Simulation summary

cubic W6IrCo in Pm-3, gold-on-iridium substitution, 1 in 4 by DFT (PBEsol) → a 4.929 Å, average nearest-neighbor distance at the 12-coordinate dopant site 2.778 Å, per-atom volume change ΔV/V0 0.398 %
trigonal HfZr2MoN4 in P3m1, titanium-on-hafnium substitution, 1 in 4 by r2SCAN meta-GGA → a 3.074 Å, unit-cell edge length c 11.02 Å, average nearest-neighbor distance at the 6-coordinate dopant site 2.230 Å, per-atom volume change ΔV/V0 -1.072 %
orthorhombic Co2Pt2Cu in Imm2 by r2SCAN meta-GGA → a 2.674 Å, cell length b 3.643 Å, unit-cell edge length c 13.41 Å, theoretical density 14.54 g/cm^3, average nearest-neighbor distance 2.514 Å, minimum distance between any two atoms 2.480 Å
monoclinic Ba3Pd7Ag2 in C2/m by r2SCAN meta-GGA → a 9.813 Å, cell length b 5.667 Å, unit-cell edge length c 9.607 Å
rhombohedral ordered Cs0.5K0.5O4Cl in R-3m by HSE06 hybrid DFT → a 5.795 Å, unit-cell edge length c 22.20 Å, theoretical density 2.862 g/cm^3, average nearest-neighbor distance 1.709 Å, average distance d_avg from Cl to the 4 nearest atoms 1.432 Å
orthorhombic Sr2Ir3AgGa4 in C222 by DFT (PBEsol) → a 6.073 Å, cell length b 6.083 Å, unit-cell edge length c 10.37 Å
orthorhombic InS in Pnnm by r2SCAN meta-GGA → a 4.694 Å, cell length b 10.67 Å, unit-cell edge length c 3.964 Å; vs expt.: a = 4.443, b = 10.642, c = 3.94 Å (diffraction, on the paper's own axes)
Pt4Zn3Ga in C2/m by r2SCAN meta-GGA → a 5.686 Å, cell length b 5.681 Å, unit-cell edge length c 7.618 Å
orthorhombic CsYbCoS3 in Cmcm by DFT (PBEsol) (remark: doubtful) → a 3.875 Å, cell length b 14.45 Å, unit-cell edge length c 10.71 Å
tetragonal Pd3Se4 in I41/amd, chlorine-on-selenium substitution, 1 in 16 by r2SCAN meta-GGA → a 7.451 Å, unit-cell edge length c 10.58 Å, average nearest-neighbor distance at the 4-coordinate dopant site 2.612 Å, per-atom volume change ΔV/V0 0.088 %
triclinic ordered Sc3AsTe1.5Se0.5 in P-1, iodine-on-tellurium substitution (site 1 of 2), 1 in 9 by r2SCAN meta-GGA → a 3.988 Å, cell length b 8.118 Å, unit-cell edge length c 9.052 Å, average nearest-neighbor distance at the 6-coordinate dopant site 3.113 Å, per-atom volume change ΔV/V0 0.498 %
Na2Tl6TeBr7 in Imm2, close pair by DFT (PBEsol) → a 12.99 Å, cell length b 18.92 Å, unit-cell edge length c 8.786 Å, minimum Te–Te separation 2.799 Å
squaric acid (C2HO2), bromine-on-oxygen substitution (site 4 of 4), 1 in 16 by r2SCAN+D3(BJ) → a 6.209 Å, cell length b 5.452 Å, unit-cell edge length c 6.090 Å, ⟨dNN⟩ at the dopant site 1.833 Å, per-atom volume change ΔV/V0 9.215 %
Hf2Rh in Fd-3m, Nb substituting for Hf (6-fold site), 1 in 16 by r2SCAN meta-GGA → a 12.27 Å, average nearest-neighbor distance at the 6-coordinate dopant site 2.715 Å, per-atom volume change ΔV/V0 -0.815 %
L12 Pd3Sn in Pm-3m, aluminum-on-palladium substitution, 1 in 24 by r2SCAN meta-GGA → a 4.003 Å, average nearest-neighbor distance at the 12-coordinate dopant site 2.798 Å, per-atom volume change ΔV/V0 -0.007 %
cubic IrCo2Ga in F-43m, gold-on-cobalt substitution (next to 4 Co and 4 Ir), 1 in 16 by DFT (PBEsol) → a 5.844 Å, average nearest-neighbor distance at the 8-coordinate dopant site 2.620 Å, per-atom volume change ΔV/V0 1.980 %
VO2(R), titanium-on-vanadium substitution, 1 in 8 by r2SCAN meta-GGA → a 4.545 Å, unit-cell edge length c 2.853 Å, average nearest-neighbor distance at the 6-coordinate dopant site 1.955 Å, per-atom volume change ΔV/V0 1.014 %
monoclinic SrS2 in C2/c by HSE06 hybrid DFT → a 9.056 Å, cell length b 4.561 Å, unit-cell edge length c 8.492 Å, theoretical density 3.269 g/cm^3, average nearest-neighbor distance 2.410 Å, lattice angle β of the conventional cell 118.5 °
orthorhombic ErGa in Cmcm by DFT (PBEsol) → a 4.280 Å, cell length b 10.80 Å, unit-cell edge length c 4.082 Å, theoretical density 8.339 g/cm^3, average nearest-neighbor distance 2.815 Å, minimum distance between any two atoms 2.592 Å
rhombohedral In4Al3PAs6 in R3m, mercury-on-indium substitution (site 1 of 4), 1 in 12 by r2SCAN meta-GGA → a 4.150 Å, unit-cell edge length c 71.93 Å, average nearest-neighbor distance at the 4-coordinate dopant site 2.611 Å, per-atom volume change ΔV/V0 -0.164 %
orthorhombic Rh5GaS8 in F222 by r2SCAN meta-GGA → a 9.781 Å, cell length b 9.781 Å, unit-cell edge length c 10.09 Å
monoclinic ordered GaTeBr0.5I0.5 in Cm by r2SCAN+D3(BJ) → a 15.43 Å, cell length b 4.124 Å, unit-cell edge length c 7.202 Å
orthorhombic ordered Rb0.5Li0.5AgBr2 in I222 by r2SCAN meta-GGA → a 7.166 Å, cell length b 7.767 Å, unit-cell edge length c 8.554 Å
monoclinic AgCu7 in P2/m by DFT (PBEsol) → a 2.609 Å, cell length b 10.54 Å, unit-cell edge length c 3.503 Å, theoretical density 9.532 g/cm^3, average nearest-neighbor distance 2.516 Å, average distance d_avg from Ag to the 12 nearest atoms 2.665 Å